Calculated properties

At the DFT (PBE) level, ordered Ge0.5Si1.5C3 (Cm, #8) (+2% isotropic strain within the (001) plane) shows a density of states within about 0.2 eV of the Fermi level of 0.155 states/eV per atom, an energy relative to the unstrained cell of 8.743 meV/atom and a mean in-plane stress, positive in tension of 7.276 GPa. According to DFT (PBE), Ti5CN4 (R-3m, #166) (lattice fixed to that of Zr5CN4) has a density of states within about 0.2 eV of the Fermi level of 0.580 states/eV per atom. At the HSE06 hybrid DFT level, ZrPtSi (Pnma, #62) (+2.25% shear, axes [100] and [001]) shows a calculated band gap of 0.00 eV. According to rev-vdW-DF2, AsTe (Fm-3m, #225) (remark: without LO-TO splitting) has a highest zone-center phonon of 134 cm-1. According to r2SCAN meta-GGA, Ti5Nb (Pmm2, #25) (remark: doubtful: it includes the strain energy of another functional's geometry) has a formation energy of 0.03 eV/atom. According to DFT (PBE), YIn2AlN4 (I4/mmm, #139) has an elastic constant C44 of 135.1 GPa. At the DFT (PBEsol) level, YAl4N5 (I4/mmm, #139) shows a hole mass (harmonic mean over directions) of 0.252 m_e, a shear modulus (Hill average) of 155.6 GPa, a Young's modulus (Hill average) of 374.7 GPa, an elastic constant C11 of 425.6 GPa and an elastic constant C12 of 48.73 GPa. At the MACE-MPA-0 (machine-learned potential) level, V2PAsS6 (Cm) (remark: doubtful: it includes the strain energy of another functional's geometry) shows a formation energy of -0.44 eV/atom. According to DFT (PBE), ZrCr4Si2 (P4_2/mnm, #136) has a volume of 13.6 Å³/atom. At the PBE+D3(BJ) level, zinc-blende gallium antimonide shows a shear modulus (Hill average) of 30.97 GPa, a Young's modulus (Hill average) of 76.91 GPa, an elastic constant C11 of 78.15 GPa, an elastic constant C12 of 35.36 GPa, an elastic constant C44 of 39.68 GPa and a Poisson's ratio (Hill average) of 0.242. Measurements on it find a shear modulus of 34.2 GPa (isotropic average of measured elastic constants), a Young's modulus of 76 GPa (cubic, 298 K), a C11 of 89.7 GPa (302 K, ultrasonic pulse-echo), a C12 of 40.33 GPa (single crystal, 293 K, ultrasonic), a C44 of 43.16 GPa (298 K, ultrasonic wave velocities) and a Poisson's ratio of 0.31 (zincblende). According to DFT (PBEsol), NiAuIn2 (C2/m, #12) has a volume of 19.4 Å³/atom. According to r2SCAN meta-GGA, Ru3Pt (Imm2, #44) (+1.5% isotropic strain within the (001) plane) has a density of states within about 0.2 eV of the Fermi level of 1.101 states/eV per atom, a mean Fermi velocity of 3.897 10⁵ m/s, an energy relative to the unstrained cell of 11.73 meV/atom and a mean in-plane stress, positive in tension of 8.715 GPa.